Q: What does HISS give for Zn₂PbSeTe₂ [Cm]?
A: The calculated lowest direct band-gap energy E_dir is 2.542 eV.

Task: estimate the sX-LDA result for GeSbSe₃ [R3̄] (+0.5% uniaxial strain along [1-100]).
Answer: calculated lowest direct band-gap energy E_dir 0.361 eV

Task: estimate the MVS result for CaAlNO [Pmc21].
Answer: calculated lowest direct band-gap energy E_dir 3.125 eV

Q: What does evGW0@r²SCAN give for ScLaO₃ [P2₁/m]?
A: The calculated lowest direct band-gap energy E_dir is 5.603 eV.
In experiments on ScLaO3 (Pnma), the band gap is 6.0 eV (onset of optical conductivity).

Q: What does PBE0-1/3 give for HfSSe [P3m1] (-2.4% biaxial strain in the (0001) plane, other dimensions held)?
A: The calculated lowest direct band-gap energy E_dir is 2.867 eV.

Task: estimate the TASK result for HfCaGeO₅ [C2/c].
Answer: calculated lowest direct band-gap energy E_dir 5.698 eV

Task: estimate the HSE06 result for LiLuNiSn [F-43m].
Answer: calculated lowest direct band-gap energy E_dir 1.071 eV

Q: What does TASK give for Rb2LiScF6 [Fm-3m]?
A: The calculated lowest direct band-gap energy E_dir is 8.423 eV.